DFT results

W3Nb [Cmmm] by GGA-PBEsol → atomic volume 16.0 Å³/atom
YPtSb [F-43m] by PET-OMat-S (machine-learned potential) → atomic volume 24.1 Å³/atom; vs experimental value: volume 23.05 Å³/atom (diffraction)
YGdN2 [P-6m2], at 10 GPa by PET-OMat-S (machine-learned potential) → atomic volume 16.5 Å³/atom
Bi2Ag3SbS6 [P-3m1], at 1.5 GPa by GGA-PBE → atomic volume 21.7 Å³/atom
MnAsO3 [R3m] by SevenNet-l3i5 (machine-learned potential) → atomic volume 13.5 Å³/atom
MoW2NbS8 [Pmm2] by GFN1-xTB (tight binding) → atomic volume 17.0 Å³/atom
AlScAs2 [P4/mmm] by GGA-PBEsol → atomic volume 19.3 Å³/atom
ordered Hf0.125Ti0.875Si [Pm] by r²SCAN → atomic volume 15.0 Å³/atom
AlCu2Pt [C2/m], -2% uniaxial strain along [100] by GGA-PBE → atomic volume 13.5 Å³/atom
spinel Co3O4 by GGA-PBE → atomic volume 9.5 Å³/atom; vs experimental value: volume 9.37 Å³/atom (diffraction)
ordered Sn0.5Ge0.5Se0.25S0.25Te0.5 [Pm], +1.5% biaxial strain in the (001) plane by LDA → atomic volume 25.7 Å³/atom
SnGe6Si3 [Cm], -1.2% uniaxial strain along [100] by MACE-MPA-0 (machine-learned potential) → atomic volume 23.2 Å³/atom
TaTiPb2O6 [P4/mmm] by GGA-PBEsol → atomic volume 12.7 Å³/atom
GdBa [Pm-3m] by SevenNet-0 (machine-learned potential) → atomic volume 45.8 Å³/atom
Fe3CoPdNi [Amm2] by EAM (force field) → atomic volume 12.1 Å³/atom
PbAg2GeO4 [P-3m1], at 4 GPa by r²SCAN → atomic volume 14.6 Å³/atom